DFT results

- Heusler TaCo₂Al, (001) plane strained biaxially by +1%, remaining dimensions unchanged: GGA-PBEsol calculated band gap 0.00 eV
- Cu₂In₅ [#12]: OFR2 calculated band gap 0.00 eV
- Fr₅BrClI₃ [#1], ordering with P1 symmetry, 40% of pairs unlike: r²SCAN calculated band gap 4.04 eV
- Cr₄SbP₇ [#1], under 20 GPa pressure: PBEsol+DMFT calculated band gap 0.00 eV
- NaAl₂S₃I [#8]: mBJ calculated band gap 3.55 eV
- CdCoF₅ [#71], sheared by +1.2% between the [010] and [001] axes: HSE calculated band gap 3.46 eV
- Ba2LaRuO6 [R-3], -0.8% uniaxial strain along [1-100]: GGA-PBEsol (remark: doubtful: the gap is so narrow that the bands may be crossed or inverted) calculated band gap 0.12 eV
- N [#194], (0001)-plane biaxial strain: +2%: DD-r2SCANH calculated band gap 14.57 eV [experiment: N2 (Pa-3): optical gap 8.5 eV (film, 6 K, VUV absorption)]
- Ge₅S₂Se₈ [#12], at the lattice parameters of Sn₅S₂Se₈: r2SCAN+rVV10 calculated band gap 0.16 eV
- WAs [P4/nmm], on the lattice of WSi: HSE calculated band gap 0.00 eV
- NbCo₂ [#194], (0001)-plane biaxial strain: -1.6%: HSE calculated band gap 0.00 eV [experiment: unstrained NbCo2 (MgCu2 type, Fd-3m): band gap 0 eV (a metal, no gap)]
- Pb₂Nb₂O₇ [#12]: DD-PBE0 calculated band gap 4.12 eV
- Ag2GeSiTe4 [Fmm2]: HSEsol calculated band gap 0.47 eV
- Mg₄VO₅ [#87], parallel spins: PBE0-1/3 calculated band gap 4.40 eV
- Cr₃W₆Re₂ [#12]: HSE calculated band gap 0.00 eV
- BaAg₂SiSe₂Te₂ [#42], +1% [001] uniaxial strain: PBEsol0 calculated band gap 1.88 eV
- hexagonal Co₃N, (101̄0)-plane biaxial strain: -0.8%: r²SCAN calculated band gap 0.00 eV
- Ag9Li [Pmmm]: HISS calculated band gap 0.00 eV
- GeSe₂ [#43]: HSE calculated band gap 2.55 eV [experiment: GeSe2 (amorphous): optical gap 2.25 eV]
- LaFCl₂ [#160]: HSE06+D3 (remark: doubtful: two programs disagree under rev-vdW-DF2) calculated band gap 5.97 eV
- Mg₈SeTe₇ [#42], (100)-plane biaxial strain: +0.75%: r2SCAN+D3(BJ) calculated band gap 2.85 eV
- Nd₂InGa [#123], at the lattice parameters of La₂InGa: GGA-PBEsol calculated band gap 0.00 eV
- CaCu₄In [#216], under 4 GPa pressure: GGA-PBEsol calculated band gap 0.00 eV
- Pt₇Co [#225]: mBEEF calculated band gap 0.00 eV
- KPF6 [R-3]: GW (G0W0 from r2SCAN) calculated band gap 12.65 eV
- ZrMn₆GaPb₅ [#187]: HISS (remark: not the ground state) calculated band gap 0.00 eV
- Al₆PAs₂Sb₃ [#8]: B3LYP calculated band gap 1.83 eV
- Pb₆SSe₄Te [#156], (0001)-plane biaxial strain: -1.2%: HSE calculated band gap 0.64 eV
- C6H4ClNO [P21], at 0.5 GPa: HSE06+D3(BJ) calculated band gap 2.64 eV
- GdHgAsO [#129]: v2-sregTM calculated band gap 0.54 eV
- Ni₃Sb₂ [#72]: HISS calculated band gap 0.00 eV
- delafossite PdCoO₂ [#166], sheared by +4.5% between the [11̄00] and [0001] axes: r2SCAN-L calculated band gap 0.00 eV [experiment: unstrained PdCoO2 (R-3m): band gap 0 eV (a metal, no gap)]